Computed values

GGA-PBEsol predicts that LiAgH2O2 (Pm) has an atomic volume of 10.2 Å3/atom.
GGA-PBEsol predicts that In₄PAs₃ (R3m) (external pressure of 1 GPa) has an atomic volume of 27.1 Å3/atom.
r2SCAN+D4 predicts that ZnSe (P6₃mc) has an atomic volume of 22.5 Å3/atom. Experiment gives ZnSe (F-43m) a volume of 22.76 Å³/atom (diffraction).
PET-OMat-S (machine-learned potential) gives Ga4N3As (P3m1) an atomic volume of 14.2 Å3/atom.
MACE-MPA-0 (machine-learned potential) predicts that InAlSn2O6 (R3) has an atomic volume of 12.8 Å3/atom.
MACE-MPA-0+D3(BJ) (machine-learned potential) predicts that AgZn₂InSe₄ (I4̄2m) (external pressure of 0.5 GPa) has an atomic volume of 24.9 Å3/atom.
PET-OMat-S (machine-learned potential) predicts that MgMnSeTe (Pm) (uniaxial [001] strain of +1%) has an atomic volume of 23.2 Å3/atom.
PBE+D3(BJ) gives AlB5As6 (Amm2) (at 0.5 GPa) an atomic volume of 18.2 Å3/atom.
GGA-PBEsol gives Pd₃Ni₄Ge₄Si (I4mm) (ε_biax = +2% in the (001) plane) an atomic volume of 13.8 Å3/atom.
SevenNet-l3i5 (machine-learned potential) predicts that hexagonal NiTe (ε_biax = -1.5% in the (0001) plane) has an atomic volume of 18.2 Å3/atom. In experiments on unstrained NiTe (P63/mmc), the volume is 18.15 Å³/atom (diffraction).
GGA-PBEsol gives Sc₂InAlN₄ (Pmmm) (ε_biax = -1.5% in the (001) plane) an atomic volume of 10.7 Å3/atom.
rigid-ion Morse (force field) gives ZrGe₃O₈ (P2/m) an atomic volume of 10.2 Å3/atom.
GGA-PBE gives Mn₂CuAuIn₈ (P422) an atomic volume of 21.4 Å3/atom.
GGA-PBEsol gives Fe4C2AsCl (P-6m2) an atomic volume of 10.7 Å3/atom.
PET-OMat-S (machine-learned potential) predicts that rock-salt GdN (ε_biax = -3% in the (001) plane) has an atomic volume of 14.9 Å3/atom. As measured, unstrained GdN (Fm-3m) has a volume of 15.62 Å³/atom (diffraction).
GGA-PBE gives TaNbRu5Ir (Pmm2) an atomic volume of 14.8 Å3/atom.
GGA-PBEsol gives W₃Mo (P2/m) an atomic volume of 15.6 Å3/atom.
PET-OMAD-S (machine-learned potential) predicts that W₃MoO₁₂ (Pmm2) (uniaxial [010] strain of +0.8%) has an atomic volume of 14.0 Å3/atom.
LDA predicts that cubic SrHfO₃ (Pm3̄m) has an atomic volume of 13.5 Å3/atom.
r²SCAN gives MgZn4S5 (R3m) (-3.6% uniaxial strain along [11-20]) an atomic volume of 19.8 Å3/atom.
GGA-PBE predicts that CdHgSTe (P3m1) has an atomic volume of 31.5 Å3/atom.
PET-OMat-S (machine-learned potential) gives In₂PSb (P4̄m2) an atomic volume of 31.3 Å3/atom.
GGA-PBEsol predicts that HgZn₂Sn (F4̄3m) (external pressure of 2 GPa) has an atomic volume of 19.7 Å3/atom.
GGA-PBE predicts that LiVO₂ (R3m) (remark: doubtful) has an atomic volume of 8.7 Å3/atom.
GGA-PBE gives CrTaC₂ (R3̄m) (alternating spin-up and spin-down (0001) planes) an atomic volume of 10.1 Å3/atom.
MACE-MPA-0 (machine-learned potential) predicts that CoAl₂ (P3̄m1) has an atomic volume of 13.5 Å3/atom.
PET-MAD-S 1.6 (machine-learned potential) predicts that Nb₃WO₈ (Immm) has an atomic volume of 11.6 Å3/atom.
GGA-PBE predicts that Ba₂ZrTiO₆ (Amm2) (uniaxial [100] strain of -1%) has an atomic volume of 14.4 Å3/atom.
r²SCAN gives HfZrMo2Si2 (Pmc21) (-0.8% biaxial strain in the (001) plane) an atomic volume of 16.5 Å3/atom.
PET-OMat-S (machine-learned potential) predicts that AgGaSeTe (P3m1) (uniaxial [0001] strain of -2.4%) has an atomic volume of 23.2 Å3/atom.
GFN1-xTB (tight binding) predicts that TiN (P6₃/mmc) (uniaxial [112̄0] strain of -2%) has an atomic volume of 9.7 Å3/atom. In the lab, unstrained TiN (Fm-3m) shows a volume of 9.49 Å³/atom (diffraction).
PET-OMat-S (machine-learned potential) gives KNbO3 (Pm-3m) an atomic volume of 13.3 Å3/atom. As measured, KNbO3 (P4mm) has a volume of 12.98 Å³/atom (diffraction).